First-principles data

According to r2SCAN0, orthorhombic TaTlS3 (space group Pnma, orthorhombic) has a calculated E_gap of 2.01 eV. When TaTlS3 (Pnma) is measured, the band gap is 0.78 eV (chain structure of edge-sharing double octahedra, powder, optical measurement).

At the r2SCAN+D3 level, epsilon-tellurium tetraiodide shows a lattice parameter a of 16.996 Å and a unit cell dimension c of 11.859 Å. Experimentally, it has a = 16.12, c = 11.2 Å (tetragonal, X-ray diffraction).

At the revPBE level, monoclinic EuK2SiSe5 (space group P21/c, monoclinic) shows a magnetic moment of 0.78 μB per atom.

According to hybrid DFT (HSE06), rutile tin dioxide (remark: the highest polar mode's) has an ω_TO(Γ) of 599 cm-1.

At the MS2 level, L12 Pt3Sc shows a V/N of 15.4 A^3/atom. Experiment gives it a volume of 15.50 Å³/atom (diffraction).

According to PBE+U, NaV2O4 (space group C2/c) has a V/N of 12.4 A^3/atom. As measured, it has a volume of 11.58 Å³/atom (293 K, diffraction).

According to AFQMC, scheelite-type barium molybdate (space group I41/a, tetragonal) (r2SCAN-optimized structure) has a cohesive energy per atom of 5.91 eV per atom.

At the HSE06+D3 level, haydeeite (Cu3MgO6H6Cl2) shows a ΔH_f of -1.18 eV per atom.

According to HLE17, α-dibismuth trimolybdenum dodecaoxide (r2SCAN-optimized structure) has a calculated smallest direct gap of 2.78 eV. When it is measured, the band gap is 2.88 eV.

At the hybrid DFT (HSE06) level, monoclinic CuCaP2O7 (space group P21/c, monoclinic) shows an ε_∞ of 2.79.

At the DFT (r2SCAN) level, tetragonal zirconium silicon sulfide (space group P4/nmm, tetragonal) shows a V/N of 17.1 A^3/atom. Measurements on it find a volume of 16.95 Å³/atom (diffraction).

According to revTPSS, rhombohedral potassium magnesium carbonate (space group R-3m, rhombohedral) has a lattice parameter a of 5.176 Å and a unit cell dimension c of 17.489 Å. Measurements on it find a = 5.155, c = 17.31 Å (298 K, synchrotron powder XRD).

At the vdW-DF2 level, lacunar spinel V4GaS8 (space group F-43m, cubic) shows a single-crystal elastic constant C33 of 105 GPa, a single-crystal elastic constant C44 of 46.9 GPa and a single-crystal elastic constant C66 of 46.9 GPa.

At the HSE06+D3 level, rock-salt silver bromide (space group Fm-3m, cubic) shows a ΔH_f of -0.43 eV per atom. In experiments on AgBr (Fm-3m), the formation enthalpy is -100.4 kJ/mol (298.15 K).

According to PBE+D3, marcasite chromium diantimonide (remark: D3 may have made this false) has a V/N of 22.1 A^3/atom. Measurements on it find a volume of 22.59 Å³/atom (diffraction).

According to HSE06+D3, L12 ScAl3 (space group Pm-3m) has a ΔH_f of -0.52 eV per atom. In the lab, it shows a formation enthalpy of -174 kJ/mol, or -0.451 eV/atom (L12 ordered cubic, 300 K).

According to revPBE, C15 Rh2Gd has a V/N of 18.4 A^3/atom.

At the DFT (r2SCAN) level, tetragonal Tl6SI4 (space group P4/mnc, tetragonal) shows a cohesive energy per atom of 2.54 eV per atom.

According to DFT-PBE, orthorhombic lanthanum scandate has a V/N of 13.5 A^3/atom. Experiment gives it a volume of 13.31 Å³/atom (diffraction).

According to B3LYP, inverse spinel iron orthotitanate (space group Imma, orthorhombic) has a lattice parameter a of 5.924 Å, a b lattice parameter of 6.001 Å and a unit cell dimension c of 8.933 Å.

At the CAM-B3LYP level, monoclinic WCeO4Cl (space group Pc, monoclinic) (at the r2SCAN+U geometry) shows a calculated E_gap of 6.29 eV.

At the vdW-DF3-opt2 level, B2 RhGd shows a speed of sound for longitudinal waves of 3.73 km/s, a shear sound velocity of 1.60 km/s and a Debye temperature θ_D of 198 K. In experiments on it, the Debye temperature is 198 K (CsCl type, polycrystal, calorimetric, heat pulse calorimetry).

According to DFT-PBEsol, orthorhombic palladium disulfide has a ΔH_f of -0.34 eV per atom. In experiments on PdS2 (Pbca), the formation enthalpy is -19.4 kcal/mol (298 K).

At the RPBE level, trirutile-type nickel tantalate (remark: in its own antiferromagnetic order) shows a magnetic moment of 0.00 μB per atom.

According to DFT-PBE, nantokite (copper(I) chloride) has an isotropic shear modulus of 11.1 GPa, an isotropic modulus of elasticity E of 31.0 GPa, an effective isotropic Poisson ratio of 0.394, a single-crystal elastic constant C11 of 57.1 GPa, a single-crystal elastic constant C12 of 44.6 GPa and a single-crystal elastic constant C13 of 44.6 GPa. In experiments on it, the shear modulus is 8.9 GPa, the Young's modulus is 24.8 GPa, the Poisson's ratio is 0.396 (zincblende, Hill average from single-crystal stiffnesses, ultrasonic pulse), the C11 is 45.5 GPa (cubic) and the C12 is 36.2 GPa (sphalerite, 300 K).

At the B3LYP level, scheelite-type sodium periodate shows a calculated smallest direct gap of 4.16 eV.

At the revPBE level, zinc-blende copper(I) bromide shows a V/N of 24.5 A^3/atom. When it is measured, the volume is 23.03 Å³/atom (diffraction).

According to B3LYP, empressite (AgTe) (geometry optimized at the r²SCAN+rVV10 level) has a calculated E_gap of 1.19 eV. Experimentally, it has a band gap of 0.73 eV (orthorhombic).

At the r2SCAN+rVV10, corrected for spin-orbit coupling level, monoclinic CuBa2TeO6 (space group C2/m, monoclinic) shows a ΔH_f of -2.08 eV per atom.

According to HSEsol, monoclinic cesium dihydrogen phosphate (space group P21/m, monoclinic) has a V/N of 14.3 A^3/atom. Experimentally, CsH2PO4 (P21/m) has a volume of 14.67 Å³/atom (diffraction).

According to r2SCANh, tetragonal Ag2KPS4 (space group I-42m, tetragonal) (r2SCAN-optimized structure) has a calculated smallest direct gap of 2.71 eV.

According to HSE06 with spin-orbit coupling, cubic Sc2ZnS4 (space group Fd-3m, cubic) (r2SCAN-optimized structure) has a calculated smallest direct gap of 1.53 eV. Experiment gives it a band gap of 2.1 eV (powder, 300 K, optical).